Calculated properties

Na2HgO2 in I4/mmm, +1.2% shear strain between [100] and [001] / DFT (LDA) (remark: doubtful; without LO-TO splitting) / ω_max(Γ): 649 cm-1
RuCo₂Si₆ in P-3m1, No. 164 / DFT (r2SCAN) (remark: without LO-TO splitting) / ω_max(Γ): 395 cm-1
Zr₄Cr₃N₇ in C2/m, No. 12 / MACE-MPA-0 (machine-learned potential) (remark: without LO-TO splitting) / ω_max(Γ): 513 cm-1
K₂PtF₆ in P-3m1, No. 164 / DFT (PBE) (remark: without LO-TO splitting) / ω_max(Γ): 557 cm-1
ordered In₀.₅Ga₀.₅P₀.₅Sb₀.₅ in R3m, No. 160, at the lattice parameters of InGaAsSb / DFT (PBEsol) (remark: without LO-TO splitting) / ω_max(Γ): 308 cm-1
La₂O₂Se in P-3m1, No. 164, -3% (0001) biaxial strain / DFT (PBEsol) (remark: without LO-TO splitting) / ω_max(Γ): 404 cm-1
1T-NbS2 in P-3m1 / PBE+D3(BJ) (remark: without LO-TO splitting) / ω_max(Γ): 406 cm-1 [experiment: NbS2 (3-layer polytype, R3m): highest zone-centre phonon = 450 cm⁻¹ (Raman spectroscopy)]
delta-WN in P-6m2, +3.6% uniaxial strain along [1-100], other dimensions held / DFT (LDA) (remark: without LO-TO splitting) / ω_max(Γ): 468 cm-1
Sb₂SeTe₂, freestanding sheet, +3% equibiaxial in-plane strain / DFT (PBE) (remark: without LO-TO splitting) / ω_max(Γ): 167 cm-1
ScTaCl₈ in P2, No. 3 / PBE+D3(BJ) (remark: without LO-TO splitting) / ω_max(Γ): 406 cm-1
ordered Zr₀.₅Ti₀.₅N in P4/mmm, No. 123, +1% uniaxial deformation along [001], cell otherwise fixed / PET-OMat-S (machine-learned potential) (remark: without LO-TO splitting) / ω_max(Γ): 533 cm-1
Cu2Al3 in P-3m1, +1.6% biaxial strain in the (0001) plane, other dimensions held / PET-OMat-S (machine-learned potential) (remark: without LO-TO splitting) / ω_max(Γ): 332 cm-1
Na3Li3P2 in Pmmm / MACE-MPA-0 (machine-learned potential) (remark: without LO-TO splitting) / ω_max(Γ): 410 cm-1
ZrSi₂ in Fddd, No. 70 / DFT (PBE) (remark: without LO-TO splitting) / ω_max(Γ): 366 cm-1
CuPt-ordered GaP₀.₅As₀.₅ in R3m, No. 160 / DFT (PBEsol) (remark: without LO-TO splitting) / ω_max(Γ): 350 cm-1
ordered W₀.₂₅Mo₀.₇₅S₂ in Pmm2, No. 25 / SevenNet-0+D3(BJ) (machine-learned potential) (remark: without LO-TO splitting) / ω_max(Γ): 419 cm-1